Computed values

Compound & Space group & Theory & K$_0$ [GPa] & experiment \\
\hline
In$_3$LiAs$_2$Te$_2$ & P$\bar{4}$m2 & r²SCAN+rVV10 & 40 & - \\
CdTe$_2$ & Pa$\bar{3}$ & r²SCAN+rVV10 & 47 & - \\
Cu$_6$AgCa$_7$O$_{12}$Cl$_4$ & P1 & r²SCAN+rVV10 & 86 & - \\
Nb$_4$Bi$_4$O$_{15}$Cl$_2$ & P$\bar{1}$ & r²SCAN+D4 & 77 & - \\
InGaBi2 & I-42d & r²SCAN+rVV10 & 41 & - \\
Pd$_3$Cs & R$\bar{3}$ & DFT (r2SCAN) & 32 & - \\
MgCsSb & P4/nmm & DFT (r2SCAN) & 19 & - \\
Zn$_7$Si$_3$O$_{12}$Te & P$\bar{4}$3n & DFT (r2SCAN) & 113 & - \\
Ni$_4$Cu$_3$BiO$_{12}$ & Im$\bar{3}$ & r²SCAN+rVV10 & 227 & - \\
Sc$_2$GeS$_4$ & Ima2 & DFT (r2SCAN) & 51 & - \\
In$_2$MgLi$_4$GeTe$_2$S$_6$ & P2 & r²SCAN+rVV10 & 41 & - \\
HfPt$_3$Ag$_2$Se$_6$ & P$\bar{3}$m1 & r²SCAN+rVV10 & 68 & - \\
hafnium oxysulfide (HfOS) & P2$_1$3 & r²SCAN+rVV10 & 156 & - \\
AlGaFeSe$_4$ & I$\bar{4}$ & DFT (r2SCAN) & 43 & - \\
CaHf2GeO7 & Cmcm & DFT (r2SCAN) & 212 & - \\
strontium tungsten oxide (SrWO$_4$) & P2$_1$/c & DFT (r2SCAN) & 54 & SrWO4 (scheelite, I41/a): bulk modulus = 63 GPa (powder, ADXRD in diamond-anvil cell) \\